Simulation summary

Calculations on Hg2SiS4 (I-42m) with vdW-DF2 yield an elastic Debye temperature of 177.8 K.
With r2SCAN, we obtain for SrIrNi (Imma) (under uniaxial strain of +0.8% in the [100] direction) a volume of 18 Å³/atom.
With MS-PBEl, we obtain for Mn2IrIn (F-43m) a magnetic moment of 0.1 μB/atom.
Calculations on Ge7Si2C3 (P3m1) with OFR2 yield a reflectance at 589 nm of 33.33 %, a refractive index at 589 nm of 3.700, an extinction coefficient at 589 nm of 0.328, a refractive index at 193 nm of 1.545 and an extinction coefficient at 193 nm of 2.887.
With MACE-MPA-0 (machine-learned potential), we obtain for Sc2Ti3N4 (P-3m1) ((0001) plane strained biaxially by +1%) an energy relative to the unstrained cell of 3.221 meV/atom and a mean in-plane stress, positive in tension of 4.455 GPa.
Calculations on Hf2MnCo3 (R-3m) with PBEsol yield a longitudinal speed of sound in a polycrystal of 5.089 km/s, a transverse speed of sound in a polycrystal of 2.740 km/s and an elastic Debye temperature of 385.6 K.
With PBE0, we obtain for Mg2SiS4 (P-3m1) (under uniaxial strain of -2% in the [11-20] direction) a calculated band gap of 4.1 eV.
With BEEF-vdW, we obtain for HfInSn (Cmcm) a density of states within about 0.2 eV of the Fermi level of 0.494 states/eV per atom.
With SOGGA, we obtain for LaCu2BiO2Te2 (Cmm2) (Cmm2 order) (remark: doubtful: it includes the strain energy of another functional's geometry) an energy relative to the P4mm order of -4.196 meV/atom.
With PET-MAD-S 1.6 (machine-learned potential), we obtain for beta-Ga2Se3 (Cc) (under uniaxial strain of -1% in the [001] direction) a volume of 25 Å³/atom. As measured, unstrained Ga2Se3 (Cc) has a volume of 24.56 Å³/atom (diffraction).
With HSE06, we obtain for Mn3FePd2Ni6 (Pmm2) a magnetic moment of 1.7 μB/atom.
Calculations on PtAg2CuIn2 (P3m1) with SOGGA yield a volume of 17 Å³/atom.
Calculations on CSe2 (P42/mnm) (P = 1.5 GPa) with rev-vdW-DF2 (remark: doubtful) yield a hole mass (harmonic mean over directions) of 0.617 m_e.
Calculations on MoS2 (P-6m2) (+3% biaxial strain in the (0001) plane) with r²SCAN+D3(BJ) yield a calculated smallest direct gap of 1.453 eV.
Calculations on Pb3Sb2O8 (C2/m) with r²SCAN+rVV10 yield a hole mass (harmonic mean over directions) of 1.382 m_e.
With PET-OMAD-S (machine-learned potential), we obtain for Li2Ba2AsBi (Pmma) an energy relative to the P-6m2 order of 0.346 meV/atom.
Calculations on Sr2Mg2ZnHg3Si4 (P1) with HSE06 (remark: doubtful: it includes the strain energy of another functional's geometry) yield an energy relative to the Cm order with 39% unlike pairs of 2.087 meV/atom.
Calculations on CaLaGa4 (F-43m) with HSE06 yield a lowest optical phonon at the zone centre (negative if imaginary) of 97.78 cm⁻¹.
Calculations on BaLaS2Cl (P4/nmm) with PET-MAD-S 1.6 (machine-learned potential) yield a lowest optical phonon at the zone centre (negative if imaginary) of 29.65 cm⁻¹.
Calculations on FrMnSb (P4/nmm) with SCAN0 yield a calculated band gap of 2.0 eV.
Calculations on Ag2O (R-3m) (+1.2% biaxial strain in the (0001) plane) with vdW-DF2 yield a density of states within about 0.2 eV of the Fermi level of 0.754 states/eV per atom, an energy relative to the unstrained cell of 0.274 meV/atom and a mean in-plane stress, positive in tension of 0.532 GPa.
With rev-vdW-DF2, we obtain for AuGa3As2Se2 (P-4m2) (remark: without LO-TO splitting) a highest zone-center phonon of 275 cm-1.
With HSE06, we obtain for TiPt3Li2 (Cmmm) a calculated band gap of 0.0 eV.
With HSE06, we obtain for PbSnO3 (R-3) (under uniaxial strain of +1.5% in the [1-100] direction) a calculated band gap of 4.1 eV. Measurements on unstrained PbSnO3 (Fd-3m) find a band gap of 2.8 eV (powder, UV-vis diffuse reflectance).
With PBEsol, we obtain for Ir5Al (P4/mmm) (lattice parameters set to Au5Al values) a density of states within about 0.2 eV of the Fermi level of 1.385 states/eV per atom.
Calculations on ZnMgSe2 (P1) with r2SCAN yield a hole mass (harmonic mean over directions) of 0.435 m_e and an energy relative to the Pmc21 order of 2.312 meV/atom.
With MS-B86bl, we obtain for Sr6In2O (Fm-3m) (-0.5% uniaxial strain along [111]) a density of states within about 0.2 eV of the Fermi level of 1.150 states/eV per atom.
With PET-OMat-S (machine-learned potential), we obtain for CrRh5 (P4/mmm) a bulk modulus of 238 GPa.
With MS1, we obtain for WSnS2Se2 (R3m) (P = 3 GPa) a density of states within about 0.2 eV of the Fermi level of 0.132 states/eV per atom.
With LDA, we obtain for ZrTi2C3 (Immm) (strained +1.2% in shear between [100] and [001]) a density of states within about 0.2 eV of the Fermi level of 0.155 states/eV per atom.
With r2SCAN, we obtain for LiHg2TlTe4 (I-42m) an electron effective mass of 0.06 m_e.
Calculations on beta-Bi2O3 (ε_biax = +1% in the (001) plane, all other strains zero) with PBEsol yield an energy relative to the unstrained cell of 0.249 meV/atom and a mean in-plane stress, positive in tension of 0.627 GPa.